DFT results

crystal  space group  case  method  remark  result  measured
LiSr3NbO6  R-3c  -  SevenNet-l3i5 (machine-learned potential)  -  VRH shear modulus G 45.37 GPa; polycrystalline Young's modulus (Hill) 116.5 GPa; c11 161.6 GPa; c12 74.83 GPa; c13 43.42 GPa; c33 165.2 GPa  -
GeAsSe  -  isolated sheet, ΔL/L_0 = +2% along the in-plane direction orthogonal to a shortest lattice vector, other dimensions clamped  HSE06@PBE  -  EA 3.7 eV  -
tetragonal ScPb2SbO6  P4/mmm, no. 123  (100) plane strained biaxially by +3.6%, remaining dimensions unchanged  r²SCAN+rVV10  -  harmonic average of the effective mass of holes over crystal directions 0.670 mₑ; energy relative to the unstrained structure 37.77 meV/atom; average in-plane normal stress (+ tensile, − compressive) 11.61 GPa  -
tetragonal K2NiCl4  P4/mmm, no. 123  -  PET-OMat-S+D3(BJ) (machine-learned potential)  -  lowest Γ-point phonon frequency excluding acoustic modes (imaginary reported as negative) 98.98 cm⁻¹  -
In2PN  P-4m2  at 2 GPa  WC  without LO-TO splitting  highest Γ-point phonon frequency 438 cm⁻¹  -
cubic LiCrRu2  Fm-3m, no. 225  -  PBE  -  bulk modulus 211 GPa  -
In5P3As2  R3m  at 6 GPa  AM05  -  computed E_gap 0.6 eV  In5P3As2 (alloy, F-43m): band gap = 0.93 eV (film, 4 K, photoluminescence)
Sn2ZnS2Se  Imm2  -  PBEsol  -  formation energy from the elements -0.3 eV per atom  -
orthorhombic TiSi2  Immm, no. 71  -  PBEsol  -  density of states within about 0.2 eV of the Fermi energy 0.458 states/eV per atom; mean Fermi speed 5.937 10⁵ m/s; relative energy vs. the Fddd polymorph 167.4 meV/atom  -
rhombohedral Ta3Nb3Pb2  R32, no. 155  under biaxial strain of +2.4% in the (0001) plane  WC  -  density of states within about 0.2 eV of the Fermi energy 0.955 states/eV per atom  -
TiO2(B)  C2/m, no. 12  -  SevenNet-l3i5 (machine-learned potential)  -  bulk modulus 174 GPa  TiO2 (tetragonal): bulk modulus = 206 GPa (polycrystal, 293 K, isotropic average from single-crystal data)
tetragonal K2TaBiO6  P4mm, no. 99  cell parameters taken from K2TaNbO6  PBE  doubtful  density of states within about 0.2 eV of the Fermi energy 0.110 states/eV per atom  -
hexagonal In2AlN3  P6_3mc, no. 186  -  LAK  -  computed E_gap 1.1 eV  -
orthorhombic CsGeI2Br  Pmmm, no. 47  under biaxial strain of +2% in the (001) plane  r2SCAN  -  electron band mass 0.22 mₑ  -
hexagonal LaMn3Si2  P6/mmm, no. 191  -  SevenNet-l3i5 (machine-learned potential)  -  bulk modulus 101 GPa  -
WReS2Te2  P-6m2  -  PET-OMat-S (machine-learned potential)  doubtful: it includes the strain energy of another functional's geometry  formation energy from the elements -0.1 eV per atom  -
rock-salt NaBr  Fm-3m, no. 225  -  SevenNet-0 (machine-learned potential)  -  volume 27 Å3/atom  volume = 26.65 Å³/atom (305 K, diffraction)
orthorhombic Sn2GeSiO8  Pmmm, no. 47  under uniaxial strain of +0.8% in the [100] direction  PBE  -  harmonic average of the effective mass of holes over crystal directions 1.641 mₑ; energy relative to the unstrained structure 0.610 meV/atom; uniaxial stress (tension positive) 2.410 GPa  -
Co  Fm-3m  +1% biaxial strain in the (110) plane, other dimensions held  PBE  -  average nearest-neighbor distance 2.485 Å; minimum distance from Co to its nearest neighbors 2.485 Å; longest Co bond length in the first coordination shell 2.510 Å  -
cubic Na3MoI6  Fm-3m, no. 225  at 15 GPa  PBEsol  -  a 10.24 Å; density 5.734 g/cm^3; average nearest-neighbor distance 2.764 Å; mean first-shell distance at the Na site 3.410 Å  -
trigonal In2Ga2Se3Te  P3m1, no. 156  -  PET-OMat-S+D3(BJ) (machine-learned potential)  without LO-TO splitting  highest Γ-point phonon frequency 253 cm⁻¹  -
orthorhombic KNaNiF4  Fmm2, no. 42  under biaxial strain of -0.5% in the (001) plane  r2SCAN  -  a 5.545 Å; b-axis lattice constant 5.549 Å; lattice constant c 12.44 Å; density 3.414 g/cm^3; average nearest-neighbor distance 2.107 Å; minimum distance from K to its nearest neighbors 2.446 Å  -
rhombohedral BaFe2HfO6  R3, no. 146  -  SevenNet-l3i5 (machine-learned potential)  without LO-TO splitting  highest Γ-point phonon frequency 644 cm⁻¹  -
rhombohedral ScY  R-3m, no. 166  -  PBE  -  density of states within about 0.2 eV of the Fermi energy 1.719 states/eV per atom; mean Fermi speed 2.615 10⁵ m/s  -